DFT results

Q: What does DFT-PBEsol give for Ga4AlSb5 (Cm)?
A: The calculated widest DOS gap near the Fermi level EF is 0.276 eV and the calculated energy gap between occupied and unoccupied states is 0.276 eV.
When Al0.2Ga0.8Sb (alloy, F-43m) is measured, the band gap is 0.94 eV (300 K, cast ingot, p-type 8.6e17 to 2.8e18 cm-3, optical).

Q: What does HSE06@PBE give for a neutral S-on-Si antisite in tetragonal SiS2 (I-42d) (24-atom cell)?
A: The calculated widest DOS gap near the Fermi level EF is 1.543 eV and the calculated energy gap between occupied and unoccupied states is 1.543 eV.

Task: estimate the HSE06@PBE result for a neutral Te vacancy (site 2 of 4) in GeBi4Te7 (P-3m1) (36-atom cell).
Answer: calculated widest DOS gap near the Fermi level EF 0.394 eV and calculated energy gap between occupied and unoccupied states 0.394 eV
Experimentally, undoped GeBi4Te7 (P-3m1) has a band gap of 0.22 eV (0 K).

Q: What does DFT-HSE06 give for a neutral Se interstitial in Al2SeS (P-6m2) (32-atom cell)?
A: The calculated widest DOS gap near the Fermi level EF is 1.757 eV and the calculated energy gap between occupied and unoccupied states is 1.757 eV.

Q: What does RPBE give for Sb_Zn (site 1 of 3) in trigonal Mg3Zn3S5Se (#156) (on 1 of 12 sublattice sites)?
A: The calculated widest DOS gap near the Fermi level EF is 0.974 eV and the calculated energy gap between occupied and unoccupied states is 0.047 eV.

Task: estimate the DFT-HSE06 result for rhombohedral barium titanium oxide.
Answer: calculated widest DOS gap near the Fermi level EF 3.791 eV and calculated energy gap between occupied and unoccupied states 3.791 eV
Measurements on BaTiO3 (tetragonal, P4mm) find a band gap of 3.3 eV.

Q: What does DFT-PBEsol give for neutral Mg_Ge in rhombohedral Mg2GeSiO6 (#146) (40-atom simulation cell)?
A: The calculated widest DOS gap near the Fermi level EF is 4.580 eV and the calculated energy gap between occupied and unoccupied states is 0.000 eV.

Task: estimate the DFT-HSE06 result for tetragonal SrPbTi2O6 (#99).
Answer: calculated widest DOS gap near the Fermi level EF 2.883 eV and calculated energy gap between occupied and unoccupied states 2.883 eV
In the lab, Pb0.5Sr0.5TiO3 (alloy) shows an optical gap of 3.55 eV (film).

Task: estimate the optB88-vdW result for orthorhombic Mo3WS8 (#44).
Answer: calculated widest DOS gap near the Fermi level EF 0.887 eV and calculated energy gap between occupied and unoccupied states 0.887 eV

Q: What does HSE06@PBE give for γ-indium(II) selenide (#160)?
A: The calculated widest DOS gap near the Fermi level EF is 0.777 eV and the calculated energy gap between occupied and unoccupied states is 0.777 eV.
In experiments on it, the band gap is 1.22 eV (modulated reflectance at room temperature).

Q: What does mBJ give for half-Heusler TiCoAs?
A: The calculated widest DOS gap near the Fermi level EF is 1.302 eV and the calculated energy gap between occupied and unoccupied states is 1.302 eV.

Task: estimate the DFT-r2SCAN result for monoclinic Li3Al2GaO6 (#12).
Answer: calculated widest DOS gap near the Fermi level EF 6.160 eV and calculated energy gap between occupied and unoccupied states 6.160 eV

Task: estimate the DFT-HSE06 result for neutral As_Al (next to 2 As and 2 P) in orthorhombic Al3P2As (#21) (24-atom simulation cell).
Answer: calculated widest DOS gap near the Fermi level EF 0.648 eV, calculated energy gap between occupied and unoccupied states 0.000 eV, net spin magnetization integrated over the cell 0.000 μB and largest single-site spin moment (m_max) 0.000 μB

Q: What does r2SCAN+D3(BJ) give for neutral Vac_Lu in zircon-type lutetium vanadate (#141) (36-atom simulation cell)?
A: The calculated widest DOS gap near the Fermi level EF is 2.885 eV and the calculated energy gap between occupied and unoccupied states is 0.000 eV.
Experimentally, undoped LuVO4 (I41/amd) has a band gap of 3.8 eV (single crystal).

Q: What does DFT-PBEsol give for Sc_Zr (site 2 of 2) in orthorhombic HfZr3O8 (#25) (on 1 of 6 sublattice sites)?
A: The calculated widest DOS gap near the Fermi level EF is 3.995 eV and the calculated energy gap between occupied and unoccupied states is 0.000 eV.

Q: What does HSEsol give for N_O (site 1 of 4) in monoclinic Mg4CdCuO6 (#10) (doped with 16.7% nitrogen)?
A: The calculated widest DOS gap near the Fermi level EF is 1.046 eV, the calculated energy gap between occupied and unoccupied states is 0.279 eV and the largest single-site spin moment (m_max) is 0.696 μB.